At the HSE12s level, SnGe$_{3}$S$_{2}$Se$_{2}$ in R3m (remark: doubtful: it relaxed to a cell whose proportions differ from the given one's by over 8%) shows a theoretical band-gap energy of 0.47 eV.

At the HSE level, CdSiP$_{2}$ chalcopyrite shows a theoretical band-gap energy of 2.01 eV. As measured, it has a band gap of 2.2 eV.

According to LDA, Ba$_{3}$CoN$_{2}$O in P4/mmm has a theoretical band-gap energy of 0.00 eV.

At the r2SCANh level, CdO in Pm-3n shows a theoretical band-gap energy of 1.27 eV. When CdO (rock-salt, Fm-3m) is measured, the band gap is 0.8 eV (298 K, indirect).

According to HSE, Y3Ag2In in P4/mmm has a theoretical band-gap energy of 0.00 eV.

According to optB88-vdW, Ga$_{2}$Al$_{2}$P$_{3}$Sb in Amm2 (lattice parameters set to Ga$_{2}$Al$_{2}$As$_{3}$Sb values) has a theoretical band-gap energy of 0.00 eV.

At the LDA level, Mg$_{2}$C$_{3}$ in C2/m ([001] axis strained uniaxially by +1.2%) shows a theoretical band-gap energy of 1.52 eV.

At the HISS level, Sr$_{8}$RuIr$_{3}$ in Pm$\bar{3}$m shows a theoretical band-gap energy of 0.00 eV.

At the HSE level, Fr2CsScF6 in I4/m, #87 shows a theoretical band-gap energy of 8.02 eV.

According to HSE, Ca2LaTaO6 in R-3 has a theoretical band-gap energy of 5.33 eV.

According to HSE, Be$_{2}$C$_{3}$ in Pnnm ([010] axis strained uniaxially by +2.4%) has a theoretical band-gap energy of 1.70 eV.

At the optB88-vdW level, tetragonal Ru$_{2}$Ge$_{3}$ (+3% biaxial strain in (001), no Poisson relaxation) shows a theoretical band-gap energy of 0.31 eV. Experimentally, unstrained Ru2Ge3 (tetragonal (high-temperature), P-4c2) has a band gap of 0.34 eV (high-temperature phase, from resistivity, resistivity vs temperature).